First-principles data

Compound & Space group & Case & observed & Method & Remark & Result \\
\hline
RbScTl$_2$I$_6$ & R3 & lead at the thallium position (site 1 of 2), 1 in 6 & - & PBEsol & - & maximum site-projected spin moment 0.443 μB \\
UPS & P4/nmm & (100) surface plane, 3.7 Å film & - & HISS & - & maximum site-projected spin moment 2.328 μB \\
Tl$_2$MnSnCl$_6$ & R-3 & (11-20) surface plane, 3.7 Å film & - & PBEsol+SOC & not the ground state & maximum site-projected spin moment 4.370 μB; largest single-atom μ$_{orb}$ (magnitude) 0.006 μB \\
gadolinium oxytelluride & I4/mmm & (101) surface plane, 3.7 Å film & - & EV93 & - & maximum site-projected spin moment 6.744 μB \\
NdAlH6 & R-3m & - & - & PBEsol+SOC & - & maximum site-projected spin moment 2.812 μB; largest single-atom μ$_{orb}$ (magnitude) 2.610 μB \\
Sr2FeNbO6 & P21/c & (010) surface, 11.1 Å film & - & HISS & not the ground state & maximum site-projected spin moment 4.175 μB \\
bromellite (beryllium monoxide) & - & rhodium at the beryllium position, 1 in 18 & - & r2SCAN & doubtful: two programs disagree under PBEsol & maximum site-projected spin moment 2.109 μB \\
orthorhombic bismuth chromite & - & - & BiCrO3 (C2/c): ordered moment = 2.55 μB (for Cr, by neutron diffraction) & r2SCAN & not the ground state & maximum site-projected spin moment 2.567 μB \\
double perovskite La$_2$MnNiO$_6$ & P2$_1$/c & (010) surface plane, 5.4 Å film & - & r2SCAN & - & maximum site-projected spin moment 2.636 μB \\
Cs$_2$CdNiF$_6$ & Fm-3m & - & - & PBEsol & not the ground state & maximum site-projected spin moment 1.670 μB; VRH Poisson's ratio 0.301; longitudinal acoustic velocity (polycrystalline average) 4.474 km s⁻¹; polycrystalline shear wave velocity 2.386 km s⁻¹; θ$_D$ from elastic constants 316.0 K \\
BaIrPtO$_6$ & P312 & (11-20) surface plane, 10.6 Å film & - & r2SCAN & - & maximum site-projected spin moment 0.749 μB \\
TiV$_3$O$_6$ & R3m & neutral carbon interstitial defect, 30-atom cell & - & r2SCAN & doubtful & maximum site-projected spin moment 1.601 μB \\
In$_2$Ga$_5$AlP$_8$ & P3m1 & neutral vacant phosphorus site (site 6 of 8), 48-atom cell & - & r²SCAN+D4 & - & maximum site-projected spin moment 0.098 μB \\
RuCuO4 & Pnc2 & Ti substituting for Ru, 1 in 4 & - & r²SCAN+rVV10 & - & maximum site-projected spin moment 1.134 μB \\
Pd$_3$Ni & P4/mmm & - & - & HISS & doubtful: the run may have ended in a false, metastable or unconverged electronic or spin state & maximum site-projected spin moment 1.460 μB \\
MgCo & Fd-3m & neutral vacant magnesium site, 24-atom cell & - & r2SCAN & - & maximum site-projected spin moment 1.935 μB \\
VSe$_5$ & Cmcm & - & - & r²SCAN+SOC & - & maximum site-projected spin moment 1.288 μB; largest single-atom μ$_{orb}$ (magnitude) 0.008 μB \\
FeCuO3 & R-3 & - & - & MS-PBEl & not the ground state & maximum site-projected spin moment 1.615 μB \\
nickel(II) aluminate & Imma & - & - & PBEsol & - & maximum site-projected spin moment 1.531 μB \\
Ca2MnAlO5 & Cm & - & - & HISS & - & maximum site-projected spin moment 3.496 μB \\
CaCrP$_2$O$_7$ & P-1 & - & - & LDA & not the ground state & maximum site-projected spin moment 3.978 μB \\
MnCO3 & P2/c & (001) surface, 11.6 Å film & - & PBEsol & not the ground state & maximum site-projected spin moment 4.287 μB \\
CaMg$_2$MnSe$_4$ & Fmmm & - & - & PBEsol+U & - & maximum site-projected spin moment 4.530 μB \\
TlCrVI$_6$ & P312 & (11-20) surface plane, 14.2 Å film & - & HSE06 & - & maximum site-projected spin moment 3.675 μB \\
YFeF$_6$ & C2/m & (100) surface plane, 5.2 Å film & - & PBEsol & doubtful: the result may have an error that comes from the set-up or the analysis & maximum site-projected spin moment 3.882 μB \\
Na3HoCl6 & P21/c & - & - & PBEsol+SOC & - & maximum site-projected spin moment 3.679 μB; largest single-atom μ$_{orb}$ (magnitude) 3.266 μB \\
FeCoNi3 & I4mm & (100) surface, 4.9 Å film & - & HSE06 & - & maximum site-projected spin moment 3.336 μB \\
LiH$_3$O$_2$ & C2/m & neutral vacant hydrogen site (site 1 of 2), 48-atom cell & - & HSE06+D3 & doubtful: two programs disagree under rVV10 & maximum site-projected spin moment 0.600 μB \\
Mg$_4$NiO$_5$ & C2/m & (100) surface plane, 8.6 Å film & - & vdW-DF2 & - & maximum site-projected spin moment 1.476 μB \\
K2PuCl6 & C2/m & (110) surface, 5.9 Å film & - & PBEsol & - & maximum site-projected spin moment 3.957 μB \\
melilite-type Ba$_2$CuGe$_2$O$_7$ & - & (100) surface plane, 8.5 Å film & - & PBEsol & - & maximum site-projected spin moment 0.496 μB \\
NpSbTe & P4/nmm & - & - & HSE06 & - & maximum site-projected spin moment 3.780 μB \\